{"compound": "MnSnSb2O8", "space_group": "Cmmm", "system": "neutral O vacancy defect, O-rich conditions", "method": "r²SCAN", "energy of formation [eV]": 3.24}
{"compound": "HfZrRu2H6", "space_group": "Amm2", "method": "r²SCAN", "rigidity modulus [GPa]": 72, "modulus of elasticity in tension [GPa]": 188}
{"compound": "Ho4O4S3", "space_group": "Amm2", "method": "r2SCAN+rVV10", "remark": "4f levels left out", "theoretical bandgap [eV]": 2.34}
{"compound": "HgIn2Se3", "space_group": "C2/m", "method": "r²SCAN", "electronic contribution to the dielectric constant from r2SCAN": 6.90}
{"compound": "hafnium tritelluride (HfTe3)", "space_group": "P21/m", "system": "(10-3) surface", "method": "r2SCAN+rVV10", "surface energy per unit area [J/m²]": 0.30}
{"compound": "wolframite indium orthotantalate(010)", "space_group": "P2/c", "method": "the study of adsorption in HSE06+D4 (starting from r2SCAN's structures)", "HSE06-D4 adsorption energy of OH [eV]": 2.095}
{"compound": "BaRuGa3(100)", "space_group": "Pm-3m", "method": "r²SCAN", "surface energy per unit area [J/m²]": 0.91}
{"compound": "Ni7B3", "space_group": "P63mc", "system": "Al at an interstitial site", "method": "r²SCAN", "net cell magnetic moment change ΔM for one added Al atom [μ_B]": 0.00}
{"compound": "Bi7MnSb24Se48", "space_group": "Cm", "method": "r2SCAN+rVV10", "remark": "the magnetic order is undecided", "magnetic moment [Bohr magnetons per atom]": 0.06}
{"compound": "KPd2P4", "space_group": "I4/mmm", "method": "r²SCAN", "crystal density [g/cm^3]": 4.57, "formation energy ΔEcp relative to the most competing phases [meV atom⁻¹]": 68, "cohesive energy [eV per atom]": 3.71, "density of states at the Fermi energy [per eV per atom]": 0.37}
{"compound": "CaInBr3(011)", "space_group": "Cmcm", "method": "r2SCAN+rVV10", "surface energy per unit area [J/m²]": 0.25}
{"compound": "antiperovskite Ca3SbN(110)", "method": "r²SCAN", "VBM depth below vacuum [eV]": 1.95}
{"compound": "Ag2MgSiS4", "space_group": "Pc", "method": "r²SCAN", "E_form [eV per atom]": -0.79}
{"compound": "CaPb3Te4", "space_group": "R-3m", "method": "r2SCAN+rVV10", "crystal density [g/cm^3]": 7.20, "formation energy ΔEcp relative to the most competing phases [meV atom⁻¹]": 15, "cohesive energy [eV per atom]": 3.53}
{"compound": "InGa4Sb5", "space_group": "R3m", "system": "start: HSE06", "method": "G0W0@HSE06", "smallest direct quasiparticle gap from G0W0 on top of HSE06 [eV]": 0.48, "smallest vertical gap relative to the band gap Eg, both from HSE06-based G₀W₀ [eV]": 0.00}
{"compound": "Al7CrW12O48", "space_group": "P1", "method": "HSE06", "theoretical bandgap [eV]": 5.03}
{"compound": "CaCu3Ga2", "space_group": "P6/mmm", "method": "r2SCAN+rVV10", "crystal density [g/cm^3]": 6.52, "cohesive energy [eV per atom]": 3.73, "density of states at the Fermi energy [per eV per atom]": 0.359}
{"compound": "Pd2SnAs", "space_group": "P21/c", "method": "r2SCAN+rVV10", "V/N [A^3/atom]": 18.1}
{"compound": "Cd2TeSe", "space_group": "P-4m2", "system": "(100) surface", "method": "r²SCAN", "depth of the conduction band minimum below the vacuum level in semilocal DFT [eV]": 4.75, "semilocal ionisation potential IP = E_vac − EV [eV]": 5.68}
{"compound": "EuMg2Ag(010)", "space_group": "Cmcm", "method": "r²SCAN", "remark": "on (010), next to Eu and Mg", "adsorption energy ΔE_ads of NH3 dissociated into neighboring fragments, calculated with r2SCAN [eV]": -1.90}
{"compound": "KLiCdO2", "space_group": "C2/m", "method": "HSE06", "theoretical bandgap [eV]": 2.80}
{"compound": "LiTbSe2", "space_group": "R-3m", "method": "r²SCAN", "K0 [GPa]": 44}
{"compound": "hcp thulium", "method": "r²SCAN", "rigidity modulus [GPa]": 33, "modulus of elasticity in tension [GPa]": 80, "expt.": "shear modulus 30.5 GPa (CRC handbook value), Young's modulus 74 GPa (hexagonal)"}
{"compound": "SrBiMnFeO6", "space_group": "R3", "system": "element: Mn", "method": "PBEsol+U+V", "mean Hubbard parameter U from linear-response calculations [eV]": 7.63, "average metal–ligand intersite Hubbard V from linear response [eV]": 1.29, "d character of the VBM (PBEsol+U+V) [%]": 7}
{"compound": "ThFe2SiC", "space_group": "Cmcm", "system": "(110) surface, no spin", "method": "GGA-PBEsol", "surface energy per unit area [J/m²]": 2.39}
{"compound": "Ba3InAs3", "space_group": "Pnma", "method": "r2SCAN+rVV10", "K0 [GPa]": 35}
{"compound": "hexagonal magnesium boronitride(11-20)", "method": "r²SCAN", "surface energy per unit area [J/m²]": 1.20}
{"compound": "vanadium tribromide (VBr3)", "space_group": "R-3", "system": "(10-14) surface", "method": "r2SCAN+rVV10", "surface energy per unit area [J/m²]": 0.27}
{"compound": "TaPd6Ag", "space_group": "P4/mmm", "method": "r²SCAN", "K0 [GPa]": 180}
{"compound": "HfZr4N6", "space_group": "Cmcm", "method": "HSE06", "theoretical bandgap [eV]": 0.00}
{"compound": "HfPd6Pb", "space_group": "P4/mmm", "method": "r²SCAN", "V/N [A^3/atom]": 16.3}
{"compound": "Y6Ag5Tl", "space_group": "Cmmm", "method": "r²SCAN", "rigidity modulus [GPa]": 30, "modulus of elasticity in tension [GPa]": 79}